Calculated properties

In the lab, ZrSrO3 (Pnma) shows a volume of 13.79 Å³/atom (diffraction). When ZrSrO3 (space group Imma) is calculated with MACE-MPA-0 (machine-learned potential), the volume is 14.4 Å³/atom.
When Cu2ZnSnSe3Te (space group Cm) (-1.2% biaxial strain in the (001) plane) is calculated with PET-MAD-S 1.6 (machine-learned potential), the lowest zone-center optical phonon frequency (negative if imaginary) is 58.17 cm^-1.